Computed values

Y2(SO4)3 (R-3c) / r²SCAN / heat of formation: -2.3 eV/atom; vs experimental value: Y2(SO4)3 (phase not stated): formation enthalpy = -3952 kJ/mol (298 K)
La₃Y₅Al₈O₂₄ (No. 6) / r²SCAN / heat of formation: -3.6 eV/atom
TiO2 (Cmcm) / r²SCAN+U / heat of formation: -3.2 eV/atom; vs experimental value: TiO2 (P42/mnm): formation enthalpy = -943.9 kJ/mol (298 K, CODATA review of thermochemical data)
La₁₁CuNb₄O₂₈ (No. 1) / r²SCAN / heat of formation: -3.4 eV/atom
Mg2FeO3 (P-3m1) / HSE06 / heat of formation: -2.4 eV/atom
LiSc₃O₄ (No. 139) / r²SCAN / heat of formation: -3.2 eV/atom
GdBi₂₂Cu₈ScO₄₈ (No. 5) / r²SCAN+U / heat of formation: -1.3 eV/atom
Al2GeSiAs2O12 (Cmm2) / r²SCAN / heat of formation: -2.2 eV/atom
BaHfN2 (P21/c) / r²SCAN+rVV10 / heat of formation: -1.5 eV/atom
InSe (P-3m1) / r²SCAN+rVV10 / heat of formation: -0.6 eV/atom; vs experimental value: InSe (phase not stated): formation enthalpy = -118 kJ/mol (298.15 K)
Sc₁₀Zr₅Ru₁₀Ag₉Si (No. 79) / PBEsol / heat of formation: -0.5 eV/atom
perovskite lanthanum indium oxide / HSEsol / heat of formation: -2.7 eV/atom
La2Au5Ge3 (Ibam) / r²SCAN / heat of formation: -0.6 eV/atom
trihafnium tetranitride (Hf₃N₄) (No. 55) / r²SCAN / heat of formation: -1.9 eV/atom
Ca₃SiO (No. 62) / HSE06 / heat of formation: -1.5 eV/atom
Hf₂In (No. 194) / r²SCAN / heat of formation: -0.2 eV/atom